Simulation summary

PBE0@PBE predicts that orthorhombic Cd₃SSeTe (space group Imm2, orthorhombic) has a calculated bandgap energy of 1.8 eV.

LDA predicts that a two-dimensional (2D) nanosheet of trigonal ScGe₂SbS₅ (space group P3m1, trigonal) (layer number N = 1) (remark: doubtful) has an ionization potential (IP) of 6.6 eV.

SevenNet-0 (machine-learned potential) gives quartz-type germanium dioxide a highest Γ-point phonon frequency of the simulation cell of 876.1 cm^-1.

GGA-PBE gives a (112̄0) slab of CoPt intermetallic (~8 Å thick ({110} of the parent cubic lattice), outermost Co replaced by Ir) a mean nearest-neighbour distance of 2.581 angstrom, a vertical height h between the lowest and highest atoms of 6.886 angstrom and a minimum distance d_min from a substitution site to any atom in the rest of the slab of 2.515 angstrom.

HSE06@PBE predicts that a sheet of Hf2SnS6 (space group C2/m) (2 layers) has an E_vac − E_CBM of 5.3 eV.

LDA gives a two-dimensional (2D) nanosheet of monoclinic Pt₃S₂Se₄ (space group C2/m, monoclinic) (layer count 2) a calculated bandgap energy of 0.3 eV.

In the lab, InTe (Fm-3m) shows a volume of 29.22 Å³/atom (diffraction). GGA-PBEsol gives tetragonal indium monotelluride (InTe) (space group I4/mcm, tetragonal) a V/N of 30 Å³ per atom.

GGA-PBE gives orthorhombic SnSiO₄ (space group C222₁, orthorhombic) an a of 7.428 angstrom, a b of 7.431 angstrom, a unit-cell parameter c of 7.570 angstrom, a density of 3.351 g/cm^3, a mean nearest-neighbour distance of 1.700 angstrom and a shortest interatomic distance of 1.649 angstrom.